## Ti6Rh5Pd (Immm, #71)
DFT (r2SCAN) results
atomic volume: 15 Å3/atom

## CsKZrS3 (C2/c, #15)
r2SCAN+rVV10 results
atomic volume: 31 Å3/atom

## Pt8Zn2Sb (C2/m, #12)
DFT (r2SCAN) results
atomic volume: 16 Å3/atom

## Ba12MgAg6 (Im-3, #204)
DFT (r2SCAN) results
atomic volume: 45 Å3/atom

## YCoRhGe2 (I-4m2, #119)
DFT (r2SCAN) results
atomic volume: 17 Å3/atom

## SrNi5Sb2 (Immm, #71)
DFT (r2SCAN) results
atomic volume: 17 Å3/atom

## Fe(SO4)2 (R3)
r2SCAN+U results
atomic volume: 14 Å3/atom

## Y3Pd3Ga8 (Immm, #71)
DFT (r2SCAN) results
atomic volume: 18 Å3/atom

## Hf3Co4Ge2Si2 (Immm, #71)
DFT (r2SCAN) results
atomic volume: 14 Å3/atom

## RbBeRhSe3 (Cmcm, #63)
DFT (r2SCAN) results
atomic volume: 23 Å3/atom

## CaFeP2O7 (P-1, #2)
r2SCAN+U results
atomic volume: 12 Å3/atom

## Zn7Ga3 (C2/m, #12)
DFT (r2SCAN) results
atomic volume: 16 Å3/atom

## TiRhPt4 (C2/m, #12)
DFT (r2SCAN) results
atomic volume: 15 Å3/atom

## Zr5As3S (P63/mcm)
DFT (r2SCAN) results
atomic volume: 19 Å3/atom

## hollandite KIr4O8 (C2/m, #12)
DFT (r2SCAN) results
atomic volume: 12 Å3/atom
measured: KIr4O8 (I4/m): volume = 12.23 Å³/atom (110 K, diffraction)

## Y2RhPt5 (Pbam, #55)
DFT (r2SCAN) results
atomic volume: 17 Å3/atom